K1 O8 S2 Sc1 (P-3m1, #164); r2SCAN (remark: has imaginary modes; without LO-TO splitting); highest zone-center phonon: 1304 cm⁻¹
α-NiMoO4; r2SCAN+U (remark: without LO-TO splitting); highest zone-center phonon: 987 cm⁻¹; vs experimental value: highest zone-centre phonon 961.7 cm⁻¹ (single crystal, 295 K, Raman spectroscopy)
ordered Ba0.5Ca0.5Nb2O6 (P4/mmm, #123); r2SCAN (remark: has imaginary modes; without LO-TO splitting); highest zone-center phonon: 932 cm⁻¹
ZnAlAsSe (R3m); r2SCAN (remark: without LO-TO splitting); highest zone-center phonon: 366 cm⁻¹
Br7 Nb3 Se1 (P3m1, #156); r2SCAN+rVV10 (remark: without LO-TO splitting); highest zone-center phonon: 331 cm⁻¹
Co2 F8 Ni1 Sr1 (P2/m, #10); r2SCAN+U (remark: has imaginary modes; without LO-TO splitting); highest zone-center phonon: 501 cm⁻¹
Ag2FeAlO4 (P-3m1); r2SCAN+U (remark: without LO-TO splitting); highest zone-center phonon: 715 cm⁻¹
NASICON-type Na4Fe2(PO4)3; r2SCAN+U (remark: has imaginary modes; without LO-TO splitting); highest zone-center phonon: 1067 cm⁻¹
C8 Cs4 N8 S8 U1 (P4/n, #85); r2SCAN+rVV10 (remark: without LO-TO splitting); highest zone-center phonon: 2139 cm⁻¹
LiErGe (P-62m); r2SCAN (remark: without LO-TO splitting); highest zone-center phonon: 405 cm⁻¹
In1 La2 (P-6m2, #187); r2SCAN (remark: has imaginary modes; without LO-TO splitting); highest zone-center phonon: 128 cm⁻¹
ordered ZnTe0.5Se0.5 (P-4m2, #115); r2SCAN+rVV10 (remark: without LO-TO splitting); highest zone-center phonon: 196 cm⁻¹
Al1 Ga1 Mg1 Se2 Te2 (C2, #5); r2SCAN+rVV10 (remark: without LO-TO splitting); highest zone-center phonon: 357 cm⁻¹
C18H6Mg3O12 (R-3, #148); r2SCAN+rVV10 (remark: without LO-TO splitting); highest zone-center phonon: 3166 cm⁻¹
Lu5 O12 Ru2 (C2/m, #12); r2SCAN (remark: without LO-TO splitting); highest zone-center phonon: 834 cm⁻¹
cubic RuTe2; r2SCAN (remark: without LO-TO splitting); highest zone-center phonon: 229 cm⁻¹; vs experimental value: highest zone-centre phonon 247 cm⁻¹ (single crystal, 80 K, far-infrared reflectance peak)
Nd2Co(SO4)2(TeO3)2 (P-1); r2SCAN+U (remark: without LO-TO splitting); highest zone-center phonon: 1167 cm⁻¹
Ca1 Fe1 O1 S1 (P6_3mc, #186); r2SCAN (remark: has imaginary modes; without LO-TO splitting); highest zone-center phonon: 670 cm⁻¹
As2 Ir2 Sr1 (I4/mmm, #139); r2SCAN (remark: has imaginary modes; without LO-TO splitting); highest zone-center phonon: 265 cm⁻¹
F2 Mn1 (Pbcn, #60); r2SCAN+U (remark: without LO-TO splitting); highest zone-center phonon: 472 cm⁻¹; vs experimental value: F2 Mn1 (rutile, P42/mnm): highest zone-centre phonon 476 cm⁻¹ (single crystal, 298 K, B2g, highest Raman-active mode; infrared modes not listed, Raman scattering)
Ba1 In2 Te4 (I422, #97); r2SCAN+rVV10 (remark: without LO-TO splitting); highest zone-center phonon: 194 cm⁻¹
Cu2TiSe3 (C2/m); r2SCAN (remark: without LO-TO splitting); highest zone-center phonon: 319 cm⁻¹
As1 Mg1 Mn1 O6 (P-31c, #163); r2SCAN+U (remark: without LO-TO splitting); highest zone-center phonon: 710 cm⁻¹
sanguite (KCuCl3) (P21/c); r2SCAN (remark: without LO-TO splitting); highest zone-center phonon: 312 cm⁻¹
HgCd3S4 (P-43m); r2SCAN+rVV10 (remark: without LO-TO splitting); highest zone-center phonon: 290 cm⁻¹
Sb2 Si1 Te4 (R-3m, #166); r2SCAN+rVV10 (remark: has imaginary modes; without LO-TO splitting); highest zone-center phonon: 231 cm⁻¹
V2O5 (Fdd2); r2SCAN (remark: without LO-TO splitting); highest zone-center phonon: 1077 cm⁻¹; vs experimental value: V2O5 (layered V2O5 (PDF 41-1426), Pmmn): highest zone-centre phonon 996 cm⁻¹ (powder, operando Raman spectroscopy)
Cu3VO4 (I-42m); r2SCAN (remark: has imaginary modes; without LO-TO splitting); highest zone-center phonon: 694 cm⁻¹
ordered Zr0.75Ti0.25S2 (R-3m, #166); r2SCAN+rVV10 (remark: without LO-TO splitting); highest zone-center phonon: 338 cm⁻¹
F3 O4 P1 Sn3 (R3, #146); r2SCAN (remark: without LO-TO splitting); highest zone-center phonon: 1045 cm⁻¹; vs experimental value: highest zone-centre phonon 1058 cm⁻¹ (powder, FTIR absorption in KBr)
Hg3 Yb1 (P6_3/mmc, #194); r2SCAN (remark: without LO-TO splitting); highest zone-center phonon: 104 cm⁻¹
B12 Cs2 H12 (Fm-3, #202); r2SCAN (remark: without LO-TO splitting); highest zone-center phonon: 2587 cm⁻¹